Calculated properties

formula & space group & case & theory & remark & V/N [Å³ per atom] & observed \\
\hline
rhombohedral perovskite LaGaO$_3$ & - & -2% strain applied along the [0001] axis & DFT-PBEsol & - & 11.6 & unstrained LaGaO3 (R-3c): volume 11.91 Å³/atom (diffraction) \\
A15 V$_3$Sn & - & biaxially strained by +1% in the (001) plane & HSE12 & - & 14.9 & unstrained V3Sn (Pm-3n): volume 15.44 Å³/atom (diffraction) \\
NaSr$_2$LiCl$_6$ & R3 & - & PET-OMAD-S (machine-learned potential) & - & 26.0 & - \\
tetragonal TlInTe$_2$ & - & external pressure of 3 GPa & DFT-r2SCAN & - & 30.8 & TlInTe2 (I4/mcm) at ambient pressure: volume 32.28 Å³/atom (diffraction) \\
Ge2N2O & I4/mmm & - & MS1 & - & 13.1 & Ge2N2O (Cmc21): volume 13.68 Å³/atom (diffraction) \\
Mn$_6$SSe$_2$Te$_3$ & Pm & - & MACE-MPA-0 (machine-learned potential) & not the ground state & 28.9 & - \\
GdYIr3Ga & R3m & at 4 GPa & PET-OMat-S (machine-learned potential) & - & 17.8 & - \\
ScRuRhGa & F-43m & - & DFT-HSE06 & - & 14.8 & - \\
Ti3RuCN3 & Pmm2 & - & DFT-PBEsol & - & 9.6 & - \\
Hg$_3$ZnTe$_4$ & Amm2 & external pressure of 1 GPa & DFT-HSE06 & - & 32.9 & - \\
NiWO4 & P2/c & -0.75% biaxial strain in the (010) plane & DFT-PBEsol & not the ground state & 10.3 & unstrained NiWO4 (P2/c): volume 10.65 Å³/atom (diffraction) \\
ZrTi$_2$Ni$_3$Si$_3$ & P3m1 & biaxially strained by +3% in the (0001) plane & DFT-r2SCAN & - & 15.5 & - \\
H$_4$CrO$_2$Br$_2$ & C2/m & - & DFT-HSE06 & doubtful: it relaxed to a cell whose proportions differ from the given one's by over 8% & 16.4 & - \\
rhombohedral BaTiO$_3$ & - & - & DFT-r2SCAN & - & 13.0 & volume 12.84 Å³/atom (diffraction) \\
AlPSe$_4$ & I-4 & - & MACE-MPA-0 (machine-learned potential) & - & 28.1 & - \\
Mg$_2$Au$_4$SeS$_7$ & P1 & - & DFT-HSE06 & - & 19.7 & - \\
SrCr$_2$Sb$_2$ & P-3m1 & - & DFT-r2SCAN & - & 28.2 & - \\
PdAlF$_6$ & C2/m & - & vdW-DF-cx & - & 12.1 & - \\
ZrS & P4/nmm & biaxially strained by +0.8% in the (110) plane & rev-vdW-DF2 & - & 18.1 & unstrained ZrS (P4/nmm): volume 19.88 Å³/atom (diffraction) \\
TeBr$_3$ & Cm & external pressure of 1.5 GPa & r²SCAN+D3(BJ) & - & 31.3 & - \\
Ir$_4$Ga$_3$Si & P4/mmm & - & PET-OMat-S (machine-learned potential) & - & 14.2 & - \\
AlB$_4$N$_5$ & R3m & - & GFN1-xTB (tight binding) & - & 6.9 & - \\
MgCd$_2$S$_2$Te & P3m1 & biaxially strained by +3% in the (0001) plane & DFT-HSE06 & - & 28.7 & - \\
LaCuGe$_3$ & I4mm & - & DFT-HSE06 & - & 19.8 & - \\